First-principles data

Experiment gives ZrSiO4 (I41/amd) a volume of 10.91 Å³/atom (diffraction). When trigonal zirconium silicate in #150 is calculated with GGA-PBE, the mean atomic volume is 20.7 Å³/atom.
Experiment gives Si3N4 (amorphous) an electron affinity of 2.1 eV. When the (0001) surface of β-Si3N4 in P63/m (5.8 Å film) is calculated with LDA, the E_vac − E_CBM is 4.15 eV.